## Y2CoPdC in No. 123
DFT (r2SCAN) results
calculated bandgap: 0.0 eV

## PbMgSe2 in Pmc21
hybrid DFT (HSE06) results
ρ_calc: 5.095 g/cm³
average nearest-neighbour interatomic distance: 2.644 Å
a: 4.297 Å
b: 9.119 Å
unit-cell edge length c: 6.478 Å
avg. NN distance at the Mg site (4 neighbors): 2.586 Å

## CaPt2ZnGe in No. 129
r²SCAN-L results
volume: 19 Å^3/atom

## ordered Hg0.375Mg0.625S0.875Se0.125 in No. 156, -1% biaxial strain in the (0001) plane
rSCAN results
effective mass of electrons: 0.20 m_e

## TaPt6Ga in No. 123
DFT (r2SCAN) results
DOS near E_F (about ±0.2 eV): 0.187 states/eV per atom
Voigt–Reuss–Hill shear modulus: 94.46 GPa
modulus of elasticity (Hill average): 252.0 GPa
C11: 357.3 GPa
C12: 205.6 GPa
C13: 200.8 GPa

## Nb2Co5NiAl4 in I4/mmm
DFT (r2SCAN) results
B_0: 204 GPa

## Pb3Ge3Si2 in R3m
revTPSS results
remark: doubtful: it includes the strain energy of another functional's geometry
enthalpy of formation: 0.3 eV per atom

## Sr2CuSb2O8 in No. 12, on the lattice of Sr2CuP2O8
DFT (r2SCAN) results
onset energy of strong light absorption (abs. coeff. 10/μm): 3.498 eV
power reflection coefficient at 589 nm: 11.99 %
refractive index at 589 nm: 2.060
optical extinction coefficient at a wavelength of 589 nm: 0.004
refractive index at 193 nm: 1.982
optical extinction coefficient at a wavelength of 193 nm: 0.290

## RuSi in No. 129
DFT (LDA) results
DOS near E_F (about ±0.2 eV): 0.480 states/eV per atom
average electron speed at the Fermi level: 3.946 10⁵ m/s

## CoSe2 in No. 12, at 6 GPa
DFT (PBEsol) results
volume: 16 Å^3/atom
experiment: CoSe2 (Pa-3) at ambient pressure: volume 16.76 Å³/atom (diffraction)

## Pb5C2Ge3 in R3m
PET-OMAD-S (machine-learned potential) results
B_0: 49 GPa

## IrSn2 in No. 225, -1.5% biaxial strain in the (110) plane
DFT (r2SCAN) results
DOS near E_F (about ±0.2 eV): 0.393 states/eV per atom
average electron speed at the Fermi level: 7.970 10⁵ m/s
strain energy: 4.060 meV per atom
mean in-plane stress σ_∥ (positive = tensile): -2.348 GPa